Computed values

Crystal; Space group; System; Functional; Remark; Result; experiment
Ca4SrBaP4; C2/m; -; PBEsol; doubtful: it relaxed to a cell whose proportions differ from the given one's by over 8%; formation energy per atom -1.1 eV per atom; -
CaLiSb(001); Pnma; 12.3 Å film; HSE06; -; calculated VBM–CBM gap 1.3 eV; -
o-SiP2; Pnma; two-dimensional crystal, 2 layers; LDA; -; calculated VBM–CBM gap 1.2 eV; bulk SiP2 (Pnma): optical gap = 2.06 eV (5.5 K, A-exciton photoluminescence)
Ta4NbMo; Amm2; -; r²SCAN; -; "density of electronic states g(E) within roughly 0.4 eV on either side of the Fermi level 1.127 states/eV per atom; excess enthalpy over a mechanical mixture of Cmmm Nb5Mo and Cmmm Ta5Mo -8.027 meV atom⁻¹"; -
Hf4SiN3; P63/mmc; -; PBEsol; -; density of electronic states g(E) within roughly 0.4 eV on either side of the Fermi level 0.362 states/eV per atom; -
CdSnGe2O7; Imma; neutral O vacancy (site 1 of 4), 44-atom cell; PBEsol; -; "calculated largest spacing between adjacent energy levels near the Fermi level 0.671 eV; calculated HOMO-LUMO gap 0.671 eV"; -
In2Ba2AsP; Pmn21; -; r²SCAN; -; V/N 31 Å³ per atom; -
Tl2GeSe3; P-1; S substituting for Se (site 2 of 3), 1 in 18; r²SCAN+SOC; doubtful: it includes the strain energy of another functional's geometry; substitution energy E_sub -0.1 eV; -
Al2In4NP5; Pm; Si_P defect (site 4 of 5), 1 in 10; PBEsol; -; substitution energy E_sub 1.8 eV; -
Pb5S3Se2; C2/m; N_S defect (site 1 of 2), 1 in 9; PBEsol; -; substitution energy E_sub 3.5 eV; -
AlAg; -; (100)-oriented film, about 9 Å thick ({110} on the underlying cubic axes), with Ga for the outermost Al; PBEsol; -; E_vac − EF 4.3 eV; -
CrK3H6(110); Fm-3m; 8.9 Å film; PBEsol; -; maximum atom-resolved spin moment 2.234 Bohr magnetons; -